First-principles data

Task: estimate the PET-MAD-S 1.6 (machine-learned potential) result for TiWSi4 [Amm2] (+2% uniaxial strain along [100]).
Answer: cell volume per atom 13.8 Å^3/atom

Q: What does DFT (LDA) give for VNbC [P2/m]?
A: The density of electronic states g(E) within roughly 0.2 eV on either side of the Fermi level is 0.414 states/eV per atom.

Task: estimate the DFT-HSE06 result for a two-dimensional crystal of InSb3Te6 (remark: doubtful).
Answer: calculated minimum direct band gap 1.157 eV

Q: What does r2SCAN+rVV10 give for PdSeTe [P3m1]?
A: The density of electronic states g(E) within roughly 0.2 eV on either side of the Fermi level is 0.413 states/eV per atom and the mean magnitude of the group velocity on the Fermi surface is 6.166 10⁵ m/s.

Task: estimate the DFT-PBEsol result for SnSiO4 [I41/a] (remark: without LO-TO splitting).
Answer: highest optical phonon frequency at Γ 885 cm⁻¹

Task: estimate the DFT-PBEsol result for Zn2Ge [Fm-3m].
Answer: incompressibility 72 GPa

Q: What does DFT-PBE give for Pt3NiGeSi3 [Pm] (at 4 GPa)?
A: The cell volume per atom is 14.6 Å^3/atom.

Q: What does DFT-PBE give for WO3 [Pm-3m] (remark: doubtful)?
A: The lowest zone-center optical phonon frequency (negative if imaginary) is -304.5 cm⁻¹.

Q: What does DFT-r2SCAN give for NbZr2CN2 [P3m1]?
A: The ΔEf is -1.49 eV/atom.

Task: estimate the SevenNet-l3i5 (machine-learned potential) result for Ru4RhCo3 [Pmm2] (-2% biaxial strain in the (001) plane).
Answer: elastic strain energy 10.80 meV/atom and average in-plane stress (σxx + σyy)/2 (tensile > 0) -6.890 GPa

Q: What does Stillinger-Weber (force field) give for Hg4SeTe3 [R3m]?
A: The C44 is 13.72 GPa.

Q: What does GW (G₀W₀@PBE) give for 2H-CuInO2?
A: The calculated band gap is 1.51 eV.

Task: estimate the PET-OMat-S (machine-learned potential) result for SrMg2Bi2 [P-3m1] (on the lattice of CaMg2Bi2).
Answer: arithmetic mean of the Voigt and Reuss shear moduli 22.92 GPa, Young's modulus (Voigt–Reuss–Hill average) 58.65 GPa, C11 77.37 GPa, C12 30.64 GPa, C13 29.47 GPa and C33 66.41 GPa

Q: What does MACE-MPA-0 (machine-learned potential) give for Pb2ZrHfO6 [Pmm2] (+2% biaxial strain in the (001) plane)?
A: The cell volume per atom is 15.2 Å^3/atom.

Task: estimate the PBE+D3(BJ) result for 1T-HfS2 [P-3m1].
Answer: cell volume per atom 21.6 Å^3/atom

Q: What does DFT-r2SCAN give for Mg14CuMnO16 [P4/mmm]?
A: The calculated band gap is 0.00 eV.

Task: estimate the MS2 result for MgSn2GeO4 [Cm] (remark: doubtful: it includes the strain energy of another functional's geometry).
Answer: ΔEf -1.36 eV/atom

Task: estimate the DFT-r2SCAN result for BaSrZr2O6 [P4/mmm] (at 3 GPa).
Answer: change in cell volume -1.734 %

Q: What does DFT-PBEsol give for FeRhPtAl [Pmmm] (at 3 GPa)?
A: The largest Rh–ligand distance in the first coordination shell is 2.813 Å and the change in cell volume is -1.350 %.

Task: estimate the PBE+D3(BJ) result for NbPtS4 [C2/m].
Answer: ΔEf -0.64 eV/atom

Task: estimate the PET-OMAD-S (machine-learned potential) result for epsilon-Ag3Sn [Pmmn].
Answer: cell volume per atom 18.1 Å^3/atom
In experiments on Ag3Sn (Pmmn), the volume is 18.49 Å³/atom (diffraction).

Task: estimate the DFT-PBE result for Pt10In2CS [Pmmm] (at 1.5 GPa).
Answer: cell volume per atom 15.6 Å^3/atom

Q: What does rSCAN give for Hf2RuNi [P4/mmm]?
A: The density of electronic states g(E) within roughly 0.2 eV on either side of the Fermi level is 0.653 states/eV per atom and the mean magnitude of the group velocity on the Fermi surface is 4.299 10⁵ m/s.

Q: What does PET-MAD-S 1.6 (machine-learned potential) give for LaBi [Fm-3m]?
A: The cell volume per atom is 36.8 Å^3/atom.

Q: What does DFT (LDA) give for PbCl2 [P63mc] (remark: doubtful: it relaxed to a cell whose proportions differ from the given one's by over 8%)?
A: The cell volume per atom is 27.2 Å^3/atom.
Experiment gives PbCl2 (Pnma) a volume of 25.91 Å³/atom (diffraction).

Task: estimate the DFT-PBEsol result for Sr2ZrHfO6 [Pmm2].
Answer: volumetric mass density 6.427 g/cm3, average distance from each atom to its closest neighbor 2.166 Å, unit cell dimension a 4.105 Å, b lattice parameter 8.216 Å, cell length c 4.144 Å and mean Hf-site bond distance (CN = 6) 2.058 Å

Task: estimate the DFT-PBEsol result for a two-dimensional crystal of Sn4N4Cl3Br (remark: doubtful).
Answer: valence band maximum below the vacuum level 6.55 eV

Task: estimate the DFT-PBEsol result for HfTiN2 [P-6m2].
Answer: unit cell dimension a 3.030 Å, cell length c 5.224 Å, volumetric mass density 10.17 g/cm3 and average distance from each atom to its closest neighbor 2.168 Å

Q: What does DFT-PBE give for WMoN2 [Pnnm] (-1.6% biaxial strain in the (001) plane) (remark: doubtful)?
A: The elastic strain energy is 12.01 meV/atom.

Q: What does SevenNet-0 (machine-learned potential) give for gamma-TiCu [P4/nmm]?
A: The ΔEf is -0.17 eV/atom.
Measurements on it find a formation enthalpy of -22.2 kJ/mol (powder, calorimetry).

Task: estimate the GW (G₀W₀@PBE) result for Ga3AlAs4 [P3m1] (-0.75% uniaxial strain along [0001]).
Answer: calculated minimum direct band gap 1.329 eV
Experiment gives Ga0.75Al0.25As (alloy, F-43m) a band gap of 1.81 eV (film, 300 K, direct, reflectivity).

Q: What does GW (G₀W₀@PBE) give for perovskite-type RbNbO3 [Amm2]?
A: The calculated minimum direct band gap is 4.350 eV.